Computed values

- rutile-type MnF2: PBEsol+U shear modulus (Hill average) 29.18 GPa, Young's modulus (Hill average) 79.66 GPa, largest spin moment on one atom 4.681 μB, Poisson's ratio (Hill average) 0.365, longitudinal speed of sound in a polycrystal 5.923 km/s [measured: shear modulus 30.84 GPa (rutile, 298 K, Hill average from single-crystal elastic constants, resonance), ordered moment 5 μB (rutile, for Mn), Poisson's ratio 0.346 (rutile, 298 K, Hill average from single-crystal elastic constants, ultrasonic pulse), longitudinal speed of sound 5.777 km/s (rutile, 298 K, isotropic Hill average from single-crystal elastic constants, ultrasonic pulse)]
- HfSiO4 (space group F-43m): PET-OMat-S (machine-learned potential) shear modulus (Hill average) 21.70 GPa, Young's modulus (Hill average) 61.00 GPa, elastic constant C11 127.0 GPa, elastic constant C12 98.02 GPa, elastic constant C44 28.43 GPa [measured: HfSiO4 (I41/amd): Young's modulus 297 GPa (powder, nanoindentation)]
- cubic CaZrO3 (space group Pm-3m), at 2.5 GPa: PET-OMat-S (machine-learned potential) shear modulus (Hill average) 85.01 GPa, Young's modulus (Hill average) 218.0 GPa, elastic constant C11 345.2 GPa, elastic constant C12 77.85 GPa, elastic constant C44 62.27 GPa, Poisson's ratio (Hill average) 0.282 [measured: CaZrO3 (Pnma) at ambient pressure: Young's modulus 180 GPa (ceramic)]
- Ge2SeTe (space group P4/mmm): PET-MAD-S 1.6 (machine-learned potential) shear modulus (Hill average) 37.30 GPa, Young's modulus (Hill average) 91.50 GPa, elastic constant C11 102.7 GPa, elastic constant C12 55.29 GPa, elastic constant C13 9.19 GPa, elastic constant C33 149.2 GPa
- YCu2GaO4 (space group P-3m1), on the lattice of ScCu2GaO4: PBEsol shear modulus (Hill average) 24.77 GPa, Young's modulus (Hill average) 71.32 GPa, elastic constant C11 234.9 GPa, elastic constant C12 130.2 GPa, elastic constant C13 167.6 GPa
- Ge2HfZrO6 (space group R3m): SevenNet-0 (machine-learned potential) shear modulus (Hill average) 37.42 GPa, Young's modulus (Hill average) 99.27 GPa, elastic constant C11 186.5 GPa, elastic constant C12 99.78 GPa, elastic constant C13 58.76 GPa, elastic constant C33 106.4 GPa
- indium phosphide InP (space group P6_3mc), with the lattice vectors of InAs: PBEsol shear modulus (Hill average) 29.59 GPa, Young's modulus (Hill average) 70.27 GPa, elastic constant C11 80.84 GPa, elastic constant C12 20.60 GPa, elastic constant C13 10.83 GPa, elastic constant C33 90.79 GPa [measured: unstrained InP (F-43m): shear modulus 34.3 GPa (isotropic average of measured elastic constants), Young's modulus 86 GPa]
- magnesium cadmium zinc oxide Mg2CdZn3O6 (space group Cm): PBEsol shear modulus (Hill average) 35.95 GPa, Young's modulus (Hill average) 98.53 GPa, Poisson's ratio (Hill average) 0.371, longitudinal speed of sound in a polycrystal 5.893 km/s, transverse speed of sound in a polycrystal 2.672 km/s
- scandium copper gallium oxide ScCu2GaO4 (space group P-3m1): PBEsol shear modulus (Hill average) 50.14 GPa, Young's modulus (Hill average) 135.7 GPa, elastic constant C11 215.6 GPa, elastic constant C12 80.64 GPa, elastic constant C13 109.0 GPa
- WTa2CN2 (space group Amm2): PET-MAD-S 1.6 (machine-learned potential) shear modulus (Hill average) 164.3 GPa, Young's modulus (Hill average) 418.4 GPa
- indium gallium aluminum oxide InGaAl2O6 (space group R3): MACE-MPA-0 (machine-learned potential) shear modulus (Hill average) 94.86 GPa, Young's modulus (Hill average) 244.9 GPa, elastic constant C11 357.0 GPa, elastic constant C12 149.7 GPa, elastic constant C13 108.6 GPa, elastic constant C33 319.2 GPa
- Rb2SeBr6 (space group Fm-3m), on the lattice of K2SeBr6: PBEsol shear modulus (Hill average) 8.56 GPa, Young's modulus (Hill average) 22.07 GPa, elastic constant C11 25.19 GPa, elastic constant C12 13.54 GPa, elastic constant C44 11.08 GPa